Ti substituting for Nb (site 2 of 2) in NbRh (Pmma) (1 in 12) was studied in r2SCAN meta-GGA (remark: doubtful: the cells may differ in a second way, such as a distortion that only some of them made, so their differences needn't come from the stated change), where its energy of substitution equals -0.7 eV. Within r2SCAN+SOC, the neutral C vacancy (V_C) (next to 6 Hf) in orthorhombic Hf5ZrC3N3 (No. 38) (24-atom cell) is found to have a near-Fermi-level density of states (DOS, window half-width ≈ 0.4 eV) of 0.254 states/eV per atom. the hexagonal Ti3Co2Au3(10-10) surface (No. 189) (5.9 Å film) was studied in r2SCAN meta-GGA, where its surface energy equals 2.4 J/m2. The (11-20) surface of Ti4AlSiN2 (P-6m2) (7.4 Å film) was studied in PET-MAD-S 1.6 (machine-learned potential), where its surface energy equals 2.4 J/m2. the tetragonal Cs2CuAuI6(100) surface (No. 139) (12.1 Å film) was studied in HSE06 hybrid DFT, where its IP equals 6.2 eV. Within SCAN+rVV10, substitutional Mo on the Ag site (Mo_Ag) in orthorhombic AgC2N3 (No. 62) (1 in 8) is found to have a net spin magnetisation per cell of 4.999 μ_B. Si substituting for Al (site 2 of 5) in In2Al5As7 (Cm) (1 in 15) was studied in PET-OMAD-S (machine-learned potential), where its energy of substitution equals 0.9 eV. Within HSE06 hybrid DFT, substitutional S on the P site (S_P) in orthorhombic TaRhP (No. 62) (1 in 8) is found to have an energy of substitution of 1.6 eV. Ag substituting for Cu (site 1 of 2) in FrRbCu2Te2 (Cm) (1 in 12) was studied in r2SCAN+rVV10, where its calculated largest energy gap near the Fermi level equals 0.676 eV and its calculated highest occupied to lowest unoccupied eigenvalue gap equals 0.676 eV. Within MACE-MPA-0 (machine-learned potential), ZrCoNi5Si6 (Cmm2) is found to have a highest phonon frequency at q = 0 for the cell used in the calculation of 439.5 1/cm and a mixing energy relative to ZrCo6Si6 and ZrNi6Si6 in the P6/mmm structure of -4.538 meV/atom. TiVCrMn (F-43m) was studied in MACE-MPA-0 (machine-learned potential), where its longitudinal wave velocity of the polycrystalline aggregate equals 6.575 km s⁻¹, its transverse sound velocity v_t of the polycrystalline aggregate equals 3.294 km s⁻¹ and its Debye temperature Θ_D from the average sound velocity equals 469.4 K. The neutral H interstitial (H_i) in orthorhombic Pt3B (No. 17) (32-atom cell, Pt-rich) was studied in r2SCAN+SOC (remark: doubtful: it includes the strain energy of another functional's geometry), where its ΔE_f equals 0.3 eV. Within PET-OMAD-S (machine-learned potential), Ti3Sb (I4/mcm) is found to have a volume of 18 Å³ per atom. In the lab, Ti3Sb (Pm-3n) shows a volume of 17.76 Å³/atom (diffraction). the orthorhombic ordered Hg0.5Zn0.5Te(100) surface (No. 33) (11.5 Å film) was studied in r2SCAN meta-GGA, where its CBM depth below vacuum equals 4.0 eV. Within r2SCAN meta-GGA, orthorhombic Hf3SiO8 (No. 71) (remark: doubtful: two programs disagree under PBEsol) is found to have a cell length a of 6.175 Å, a lattice constant b of 6.563 Å and a length of lattice vector c of 6.627 Å. Within HSE06 hybrid DFT, the triclinic Rb2AgPS4(001) surface (No. 2) (10.1 Å film) is found to have an IP of 4.7 eV. The neutral Se vacancy (V_Se) (site 2 of 4) in orthorhombic TaNb2WSe8 (No. 44) (24-atom cell, from the pure elements) was studied in r2SCAN+D3(BJ) (remark: doubtful: the cell's symmetry or starting geometry may have kept it from a lower structure), where its ΔE_f equals 2.4 eV. Within r2SCAN meta-GGA, the monoclinic NiCu2Sn4(001) surface (No. 12) (5.1 Å film) is found to have an average nearest-neighbor distance of 2.592 Å, a vertical distance between the film's topmost and bottommost nuclei of 2.972 Å and a minimum nearest-neighbour distance of 2.591 Å. IrPd2Zn5 (I4/mmm) was studied in PET-OMat-S (machine-learned potential), where its shear modulus (VRH average) equals 49.10 GPa, its polycrystalline Young's modulus (Hill) equals 131.9 GPa, its C11 equals 190.1 GPa, its C12 equals 110.9 GPa, its C13 equals 122.8 GPa and its C33 equals 169.1 GPa. triclinic AgGeSiP3 (No. 1) was studied in PET-OMAD-S (machine-learned potential), where its volume equals 20 Å³ per atom. rhombohedral Sc2InAlN4 (No. 160) was studied in r2SCAN meta-GGA, where its cell length a equals 6.280 Å and its length of lattice vector c equals 30.69 Å. orthorhombic InGeI3 (No. 63) was studied in HSE06 hybrid DFT, where its calculated largest energy gap near the Fermi level equals 2.138 eV and its calculated highest occupied to lowest unoccupied eigenvalue gap equals 2.138 eV. Within HSE06 hybrid DFT, Cs4Ac3YTe8 (C2/m) is found to have a calculated energy gap of 2.4 eV. The (11-20) surface of MgCd2S2Te (P3m1) (4.2 Å film) was studied in PBEsol+D3 (remark: doubtful: it includes the strain energy of another functional's geometry), where its surface energy equals 0.5 J/m2.